Within PBE0, trigonal InGaSeTe in P3m1 is found to have a theoretical minimum vertical band gap of 1.381 eV.
Within DFT-LDA, ZnO in Fm-3m (on the lattice of NiO) is found to have a theoretical minimum vertical band gap of 3.894 eV. Experimentally, unstrained ZnO (P63mc) has a band gap of 3.37 eV (300 K).
Within HSE06@PBE, a two-dimensional (2D) nanosheet of SrBi₂O₄ (-0.75% biaxial strain in its plane) is found to have a theoretical minimum vertical band gap of 4.255 eV.
monoclinic SnSi₇C₈ in Pm was studied in r²SCAN, where its theoretical minimum vertical band gap equals 1.997 eV.
monoclinic Hf₂SiGeO₈ in P2/m was studied in GW (G₀W₀@PBEsol), where its theoretical minimum vertical band gap equals 3.646 eV.
2H-CdI₂ was studied in LDA (VWN), where its theoretical minimum vertical band gap equals 2.043 eV. Measurements on CdI2 (P63mc) find a smallest direct gap of 3.8 eV (at an unstated temperature, by optical reflectivity, on a single crystal).
tetragonal ZrO₂ (+1.5% uniaxial strain along [001]) was studied in HSE06@PBE, where its theoretical minimum vertical band gap equals 6.221 eV. In experiments on ZrO2 (tetragonal, P42/nmc), the smallest direct gap is 5.87 eV (film, nanostructure, 5 nm layers in Al2O3 nanolaminate, Al2O3 absorption subtracted, optical transmission and reflection).
Within HSE06@PBE, monoclinic PtBrCl in Cc is found to have a theoretical minimum vertical band gap of 2.611 eV.